Calculated properties

formula & symmetry & method & volume [Å³ per atom] & experiment \\
\hline
hcp Kr & P63/mmc & r²SCAN+rVV10 & 43.4 & - \\
IrCuSn$_2$ & P$\bar{3}$m1, no. 164 & r2SCAN & 19.2 & - \\
YbRe$_3$O$_{12}$ & P6$_3$/m, no. 176 & r2SCAN & 16.3 & volume = 16.42 Å³/atom (diffraction) \\
V$_3$NiP$_2$ & Pm, no. 6 & r2SCAN & 12.0 & - \\
Mn$_3$NiRh$_{12}$ & P4/mmm, no. 123 & r2SCAN & 13.6 & - \\
KLaMnTe$_3$ & Cmcm, no. 63 & r²SCAN+rVV10 & 35.4 & - \\
Fe$_4$RhAu & F$\bar{4}$3m, no. 216 & r2SCAN & 13.1 & - \\
La$_4$NiAl & P2$_1$/m, no. 11 & r2SCAN & 29.0 & - \\
Ag$_2$Mo$_2$O$_7$ (disilver dimolybdate) & C2/m, no. 12 & r2SCAN & 15.7 & Ag2Mo2O7 (P-1): volume = 13.37 Å³/atom (diffraction) \\
Ti6AlSn & P-6m2 & r2SCAN & 17.2 & - \\
Mg$_{16}$Al$_{12}$Ge & Cm, no. 8 & r2SCAN & 19.6 & - \\
La$_2$TiIr$_3$Ge$_4$ & P$\bar{4}$m2, no. 115 & r2SCAN & 19.2 & - \\